CAsON2S2F5 (P21/c): calculated and measured properties

Volume: calculated: r2SCAN+D3(BJ) 14.09 Å³/atom; vdW-DF 15.59 Å³/atom; r2SCAN+rVV10 13.79 Å³/atom; SevenNet-0+D3(BJ) (machine-learned potential) 14.14 Å³/atom; HSE06+D3 14.76 Å³/atom; rVV10 14.25 Å³/atom; r²SCAN 14.87 Å³/atom | experiment: 14.87 Å³/atom (diffraction)